NiAl2S4 (Imma) / r2SCAN and HSE06 / electronic contribution to the dielectric constant: 6.54 / ionic part of the relative permittivity: 4.47 / real part of the refractive index: 2.56 / n_max − n_min: 0.042 / sub-gap reflectivity R: 0.192 / electronic polarizability: 18.9 Å³ per formula unit
CsGdS2 (R-3m) / r2SCAN+rVV10 and HSE06 / electronic contribution to the dielectric constant: 4.53 / ionic part of the relative permittivity: 7.15 / real part of the refractive index: 2.13 / n_max − n_min: 0.131 / sub-gap reflectivity R: 0.130 / electronic polarizability: 15.1 Å³ per formula unit
Bi2ZnF12 (P-1) / HSE06 / electronic contribution to the dielectric constant: 2.49 / real part of the refractive index: 1.58 / n_max − n_min: 0.004 / sub-gap reflectivity R: 0.050 / electronic polarizability: 15.8 Å³ per formula unit
defect chalcopyrite ZnGa2Te4 (I-4) / HSE06 / electronic contribution to the dielectric constant: 8.54 / real part of the refractive index: 2.92 / n_max − n_min: 0.026 / sub-gap reflectivity R: 0.240 / electronic polarizability: 36.0 Å³ per formula unit
Ba2YInSe5 (Cmc21) / HSE06 / electronic contribution to the dielectric constant: 5.90 / real part of the refractive index: 2.43 / n_max − n_min: 0.083 / sub-gap reflectivity R: 0.174 / electronic polarizability: 39.6 Å³ per formula unit
Ba2SrIrO6 (Fm-3m) / PBEsol+U / electronic contribution to the dielectric constant: 6.74 / ionic part of the relative permittivity: 15.0 / real part of the refractive index: 2.60 / n_max − n_min: 0.168 / sub-gap reflectivity R: 0.197 / electronic polarizability: 24.1 Å³ per formula unit
PbAl(OH)2F3 (P-1) / HSE06 / electronic contribution to the dielectric constant: 2.77 / real part of the refractive index: 1.66 / n_max − n_min: 0.042 / sub-gap reflectivity R: 0.062 / electronic polarizability: 8.58 Å³ per formula unit [measured: refractive index = 1.629 (at 589 nm, least principal value, optical mineralogy)]
SrCa3Hf4O12 (Pm) / HSE06 / electronic contribution to the dielectric constant: 3.86 / real part of the refractive index: 1.97 / n_max − n_min: 0.013 / sub-gap reflectivity R: 0.106 / electronic polarizability: 30.2 Å³ per formula unit